DFT results

1. Ti$_{3}$Pt$_{3}$Pb$_{2}$Si (P3m1, No. 156): HSE06 theoretical smallest direct gap 1.519 eV
2. Al$_{3}$AsSb$_{2}$ (P3m1, No. 156), -2.4% biaxial strain in the (0001) plane: MS0 volume 26.5 Å³/atom
3. Zr$_{2}$VC$_{3}$ (I4/mmm, No. 139): HSE06 theoretical band gap 0.00 eV
4. D022 NbGa$_{3}$, -0.8% uniaxial strain along [001]: HSE06 lowest optical phonon at the zone centre (negative if imaginary) 100.1 cm⁻¹
5. CsY$_{2}$TlS$_{4}$ (P-6m2, No. 187): r²SCAN formation energy -1.97 eV/atom
6. Ga3AlNAs3 (Pm), +0.5% biaxial strain in the (001) plane: B3LYP volume 20.2 Å³/atom
7. Ta2Nb5 (I4/mmm): r²SCAN lattice constant a 3.303 Å, lattice constant c 23.12 Å, density 10.88 g/cm³, mean distance to the nearest neighbour 2.856 Å
8. HgGa$_{2}$Se$_{2}$Te$_{2}$ (C2, No. 5): r²SCAN formation energy -0.48 eV/atom
9. ordered Cd$_{0.5}$Hg$_{0.5}$Te (P-4m2, No. 115), 1 + 1 superlattice: PET-MAD-S 1.6 (machine-learned potential) volume 35.4 Å³/atom
10. SnC (P4$_{2}$/mnm, No. 136), -0.5% uniaxial strain along [001]: r²SCAN lowest optical phonon at the zone centre (negative if imaginary) 49.83 cm⁻¹
11. Cd$_{2}$HgSSe$_{2}$ (P1, No. 1): r²SCAN hole mass (harmonic mean over directions) 0.171 m_e, highest zone-centre vibration of the computed cell 271.7 cm⁻¹, energy of mixing from Cd3SSe2 and Hg3SSe2 in the Cc structure 1.243 meV/atom
12. In$_{4}$AlP$_{4}$As (I-4m2, No. 119): r2SCAN+rVV10 volume 24.9 Å³/atom
13. Sr$_{2}$SH$_{2}$ (I4/mmm, No. 139): AFQMC cohesive energy 3.503 eV/atom
14. FrAgF$_{5}$ (C2/m, No. 12), +1% biaxial strain in the (010) plane: PBEsol (remark: without LO-TO splitting) highest zone-center phonon 594 cm-1
15. Pt$_{3}$MoSe$_{2}$Te$_{6}$ (P3m1, No. 156): HSE06 theoretical band gap 0.00 eV
16. CsPbCO$_{3}$F (P-6m2, No. 187), +1.5% biaxial strain in the (0001) plane: PET-OMat-S (machine-learned potential) (remark: without LO-TO splitting) highest zone-center phonon 1378 cm-1 [experiment: unstrained CsPbCO3F (P-6m2): highest zone-centre phonon = 1407 cm⁻¹ (vibrational spectroscopy)]
17. Sc$_{2}$Te (P6$_{3}$/mmc, No. 194): PET-MAD-S 1.6 (machine-learned potential) elastic constant C44 38.15 GPa, Poisson's ratio (Hill average) 0.266, longitudinal speed of sound in a polycrystal 4.664 km/s, transverse speed of sound in a polycrystal 2.633 km/s, elastic Debye temperature 292.9 K
18. In$_{3}$YSb$_{2}$S$_{6}$ (Cm, No. 8): PBEsol volume 24.8 Å³/atom
19. PbZnSe$_{2}$ (Pmn2$_{1}$, No. 31): mBJ theoretical band gap 1.89 eV
20. HfTaMo$_{2}$ (Fm-3m, No. 225): PBEsol volume 16.9 Å³/atom
21. Nb5Pt (Cmmm): r²SCAN lowest optical phonon at the zone centre (negative if imaginary) 90.39 cm⁻¹
22. BaGeSb (P-6m2, No. 187): r2SCAN-L (remark: doubtful) density of states within about 0.2 eV of the Fermi level 0.457 states/eV per atom, mean Fermi velocity 6.291 10⁵ m/s
23. MgSnTe$_{2}$ (R-3m, No. 166), at 1.5 GPa: PBEsol density of states within about 0.2 eV of the Fermi level 0.033 states/eV per atom
24. Li$_{2}$O (Fm-3m, No. 225), +4.5% uniaxial strain along [001]: r²SCAN volume 8.3 Å³/atom [experiment: unstrained Li2O (Fm-3m): volume = 8.23 Å³/atom (diffraction)]
25. Na$_{2}$Ga$_{2}$TeSe$_{3}$ (C2, No. 5): PBEsol hole mass (harmonic mean over directions) 0.427 m_e, shear modulus (Hill average) 6.59 GPa, Young's modulus (Hill average) 18.28 GPa, Poisson's ratio (Hill average) 0.386, longitudinal speed of sound in a polycrystal 2.935 km/s
26. 1T-HfS2 (P-3m1), at 2 GPa: evGW0@PBEsol theoretical smallest direct gap 2.934 eV
27. Mg4Au4GaSn3 (P-43m), on the lattice of Mg4Au4Al3Ga: PBEsol theoretical band gap 0.00 eV
28. Ru2CoAl3 (P4/mmm): PBEsol bulk modulus 208 GPa
29. HfSn$_{2}$PtS$_{8}$ (C2/m, No. 12): PET-OMAD-S (machine-learned potential) lowest optical phonon at the zone centre (negative if imaginary) -42.78 cm⁻¹
30. Ba$_{2}$CaB$_{2}$Se$_{4}$O$_{2}$ (P-1, No. 2): SevenNet-0+D3(BJ) (machine-learned potential) bulk modulus 33 GPa
31. La$_{2}$PdSi (Amm2, No. 38): r2SCAN+SOC density of states within about 0.2 eV of the Fermi level 0.554 states/eV per atom, mean Fermi velocity 2.393 10⁵ m/s
32. WSb2 (I4/mcm): HSE06 theoretical band gap 0.00 eV